{"formula": "F6 O6 Sb4 Zn3", "sg": "I-43m", "xc": "DFT-r2SCAN", "calculated direct gap E_g^dir [eV]": 3.55}
{"formula": "In2 Li2 Se4 Si1", "sg": "Ibam", "xc": "r2SCAN+rVV10", "calculated band gap E_g [eV]": 1.71}
{"formula": "Cl1 Pb2 Sb1", "sg": "P6_3/mmc", "xc": "r2SCAN+rVV10", "volume per atom [Å3/atom]": 31.4}
{"formula": "Ge1 Li2 O3", "sg": "Cmc2_1", "xc": "DFT-HSE06", "ΔE_f [eV atom⁻¹]": -2.04}
{"formula": "O7 Pb3 Ti2", "sg": "Imm2", "xc": "DFT-r2SCAN", "density ρ [g/cm3]": 7.86, "E_compound − E_competing phases [meV/atom]": 37, "cohesive energy [eV atom⁻¹]": 5.43}
{"formula": "F6 Ga1 Na1 Tl2", "sg": "Fm-3m", "xc": "DD-r2SCANH with spin-orbit coupling", "DD-r2SCANH minimum direct gap minus fundamental gap [eV]": 0.00}
{"formula": "Li2 Mg1 S4 Si1", "sg": "I-42m", "xc": "DFT-r2SCAN", "ΔE_f [eV atom⁻¹]": -1.33}
{"formula": "Ca2 O8 Ti3", "sg": "Cmm2", "xc": "DFT-r2SCAN", "remark": "without LO-TO splitting", "highest-frequency Γ mode without LO–TO splitting [cm^-1]": 866}
{"formula": "Mg1 Rh1 Tl1 Zr1", "sg": "F-43m", "xc": "DFT-r2SCAN", "electronic contribution to the dielectric constant": 22.70}
{"formula": "Cl1 I1 Sb2 Se2", "sg": "Pmn2_1", "xc": "DFT-HSE06", "calculated direct gap E_g^dir [eV]": 2.22}
{"formula": "Cl2 K1 Tl1", "sg": "P4/mmm", "xc": "optB86b-vdW", "ΔE_f [eV atom⁻¹]": -1.65}
{"formula": "V2O5", "sg": "P1", "case": "no spin", "xc": "DFT-r2SCAN", "ΔE_f [eV atom⁻¹]": -2.42, "measured": "V2O5 (Pmmn): formation enthalpy = -1551 kJ/mol, or -2.296 eV/atom (powder, 298 K, standard enthalpy quoted from the CRC Handbook)"}